{"compound": "Ga₂Se₂Te", "space_group": "R-3m", "method": "DFT-LDA", "elastic constant C33 [GPa]": 43.24, "elastic constant C44 [GPa]": 13.05}
{"compound": "wurtzite AlSb", "method": "DFT (PBE)", "elastic constant C33 [GPa]": 104.5, "elastic constant C44 [GPa]": 22.99, "Poisson's ratio (Hill average)": 0.261, "Vickers hardness (empirical estimate) [GPa]": 4.253, "longitudinal speed of sound in a polycrystal [km/s]": 4.616, "transverse speed of sound in a polycrystal [km/s]": 2.626, "experimental value": "AlSb (F-43m): Poisson's ratio = 0.26 (polycrystal, 298 K), Knoop hardness = 4 GPa, longitudinal speed of sound = 4.91 km/s, transverse speed of sound = 2.84 km/s"}
{"compound": "ScAl₃O₆ (scandium aluminum oxide)", "space_group": "R3", "method": "DFT (PBEsol)", "elastic constant C33 [GPa]": 355.3, "elastic constant C44 [GPa]": 117.2, "Poisson's ratio (Hill average)": 0.268, "longitudinal speed of sound in a polycrystal [km/s]": 9.750, "transverse speed of sound in a polycrystal [km/s]": 5.486, "elastic Debye temperature [K]": 866.0}
{"compound": "1T-HfSe2", "space_group": "P-3m1", "method": "PBE+D3(BJ)", "elastic constant C33 [GPa]": 45.72, "elastic constant C44 [GPa]": 14.18, "Poisson's ratio (Hill average)": 0.202}
{"compound": "ordered CuAl₀.₅Ga₀.₅O₂", "space_group": "P-3m1", "method": "DFT (PBE)", "elastic constant C33 [GPa]": 485.7, "elastic constant C44 [GPa]": 33.78}
{"compound": "ordered Ga₀.₅Al₀.₅N", "space_group": "R3m", "method": "DFT-LDA", "elastic constant C33 [GPa]": 442.6, "elastic constant C44 [GPa]": 51.43}
{"compound": "ordered In₀.₅Ga₀.₅AlO₃", "space_group": "R3", "method": "DFT (PBE)", "elastic constant C33 [GPa]": 317.9, "elastic constant C44 [GPa]": 81.91, "Poisson's ratio (Hill average)": 0.293, "longitudinal speed of sound in a polycrystal [km/s]": 7.635, "transverse speed of sound in a polycrystal [km/s]": 4.133, "elastic Debye temperature [K]": 634.7}
{"compound": "Li₆CS", "space_group": "P-6m2", "method": "DFT (PBE)", "elastic constant C33 [GPa]": 92.08, "elastic constant C44 [GPa]": 22.36, "Poisson's ratio (Hill average)": 0.244, "longitudinal speed of sound in a polycrystal [km/s]": 7.030, "transverse speed of sound in a polycrystal [km/s]": 4.091, "elastic Debye temperature [K]": 580.0}
{"compound": "BN", "space_group": "P-6m2", "method": "DFT-LDA", "elastic constant C33 [GPa]": 31.69, "elastic constant C44 [GPa]": 6.44}
{"compound": "Ca2In3As3", "space_group": "P4mm", "method": "DFT (PBEsol)", "elastic constant C33 [GPa]": 60.76, "elastic constant C44 [GPa]": 24.46}
{"compound": "ordered In₀.₅Al₀.₅P", "space_group": "P3m1", "system": "constrained to the InAlAs₂ lattice", "method": "DFT (PBEsol)", "elastic constant C33 [GPa]": 110.1, "elastic constant C44 [GPa]": 30.55, "Poisson's ratio (Hill average)": 0.186, "longitudinal speed of sound in a polycrystal [km/s]": 5.272, "transverse speed of sound in a polycrystal [km/s]": 3.273, "elastic Debye temperature [K]": 365.3}
{"compound": "S", "space_group": "P3₂21", "method": "r2SCAN meta-GGA", "elastic constant C33 [GPa]": 121.3, "elastic constant C44 [GPa]": 4.30, "Poisson's ratio (Hill average)": 0.273, "experimental value": "S (amorphous, glassy): Poisson's ratio = 0.379 (273 K)"}
{"compound": "α-quartz SiO₂", "method": "DFT-LDA", "elastic constant C33 [GPa]": 126.1, "elastic constant C44 [GPa]": 56.95, "Poisson's ratio (Hill average)": 0.173, "longitudinal speed of sound in a polycrystal [km/s]": 6.108, "transverse speed of sound in a polycrystal [km/s]": 3.841, "elastic Debye temperature [K]": 553.7, "experimental value": "C33 = 107.2 GPa (α-quartz, 298 K, constant electric field), C44 = 57.9 GPa (α-quartz, 298 K, constant electric field), Poisson's ratio = 0.08 (α-quartz, isotropic average), longitudinal speed of sound = 5970 m/s (quartz, mean over crystal orientations), transverse speed of sound = 4.05 km/s (Voigt-Reuss-Hill average of measured elastic constants), Debye temperature = 602 K (hexagonal, from elastic constants, from elastic data)"}
{"compound": "ScGa₂N₃ (scandium gallium nitride)", "space_group": "P3m1", "method": "DFT-LDA", "elastic constant C33 [GPa]": 347.9, "elastic constant C44 [GPa]": 33.70, "Poisson's ratio (Hill average)": 0.343, "longitudinal speed of sound in a polycrystal [km/s]": 7.102, "transverse speed of sound in a polycrystal [km/s]": 3.472, "elastic Debye temperature [K]": 507.0}
{"compound": "Na2ClBr", "space_group": "R-3m", "system": "on the lattice of Ag2ClBr", "method": "DFT (PBEsol)", "elastic constant C33 [GPa]": 50.22, "elastic constant C44 [GPa]": 26.66, "Poisson's ratio (Hill average)": 0.299, "longitudinal speed of sound in a polycrystal [km/s]": 4.426, "transverse speed of sound in a polycrystal [km/s]": 2.370, "elastic Debye temperature [K]": 282.5}
{"compound": "Ga₃PAs₂", "space_group": "P3m1", "method": "DFT (PBE)", "elastic constant C33 [GPa]": 140.8, "elastic constant C44 [GPa]": 39.11, "Poisson's ratio (Hill average)": 0.228, "Vickers hardness (empirical estimate) [GPa]": 6.646, "longitudinal speed of sound in a polycrystal [km/s]": 5.127, "transverse speed of sound in a polycrystal [km/s]": 3.045}
{"compound": "WZ AlAs", "method": "RPBE", "elastic constant C33 [GPa]": 135.3, "elastic constant C44 [GPa]": 31.81, "Poisson's ratio (Hill average)": 0.250, "Vickers hardness (empirical estimate) [GPa]": 5.771, "longitudinal speed of sound in a polycrystal [km/s]": 5.713, "transverse speed of sound in a polycrystal [km/s]": 3.300, "experimental value": "AlAs (F-43m): longitudinal speed of sound = 5.7 km/s (approximate, derived from GaAs/AlAs superlattice line frequencies with elastic model, along growth axis, Raman folded acoustic phonons); AlAs (sphalerite, F-43m): microindentation hardness = 5 GPa (50 g load); AlAs (zincblende, F-43m): Poisson's ratio = 0.3"}
{"compound": "Ba₂ZrSnO₆ (barium zirconium tin oxide)", "space_group": "P4/mmm", "method": "DFT (PBEsol)", "elastic constant C33 [GPa]": 308.4, "elastic constant C44 [GPa]": 88.92, "Poisson's ratio (Hill average)": 0.245, "longitudinal speed of sound in a polycrystal [km/s]": 6.531, "transverse speed of sound in a polycrystal [km/s]": 3.794, "elastic Debye temperature [K]": 515.9}
{"compound": "K₂SrC₂O₆", "space_group": "R-3m", "method": "DFT (PBEsol)", "elastic constant C33 [GPa]": 54.08, "elastic constant C44 [GPa]": 13.67, "Poisson's ratio (Hill average)": 0.312, "longitudinal speed of sound in a polycrystal [km/s]": 5.009, "transverse speed of sound in a polycrystal [km/s]": 2.620, "elastic Debye temperature [K]": 355.6}
{"compound": "β-Ge₃N₄", "method": "DFT (PBE)", "elastic constant C33 [GPa]": 385.2, "elastic constant C44 [GPa]": 65.64, "Poisson's ratio (Hill average)": 0.303, "Vickers hardness (empirical estimate) [GPa]": 11.91, "longitudinal speed of sound in a polycrystal [km/s]": 7.399, "transverse speed of sound in a polycrystal [km/s]": 3.930, "experimental value": "Ge3N4 (Fd-3m): Vickers hardness = 28 GPa (load 1 N)"}
{"compound": "Cd2SeTe", "space_group": "P3m1", "method": "DFT (PBE)", "elastic constant C33 [GPa]": 66.56, "elastic constant C44 [GPa]": 10.86, "Poisson's ratio (Hill average)": 0.353, "longitudinal speed of sound in a polycrystal [km/s]": 3.234, "transverse speed of sound in a polycrystal [km/s]": 1.542, "elastic Debye temperature [K]": 160.2}
{"compound": "TaC (tantalum carbide)", "space_group": "P-62m", "method": "DFT-LDA", "elastic constant C33 [GPa]": 574.0, "elastic constant C44 [GPa]": 149.4}
{"compound": "Y3AlO6", "space_group": "R3", "method": "DFT (PBEsol)", "elastic constant C33 [GPa]": 179.2, "elastic constant C44 [GPa]": 74.40, "Poisson's ratio (Hill average)": 0.301, "longitudinal speed of sound in a polycrystal [km/s]": 6.902, "transverse speed of sound in a polycrystal [km/s]": 3.685, "elastic Debye temperature [K]": 528.5}
{"compound": "1T-ZrSe₂", "space_group": "P-3m1", "system": "constrained to the SnSe₂ lattice", "method": "rev-vdW-DF2", "elastic constant C33 [GPa]": 36.99, "elastic constant C44 [GPa]": 12.61, "Poisson's ratio (Hill average)": 0.194}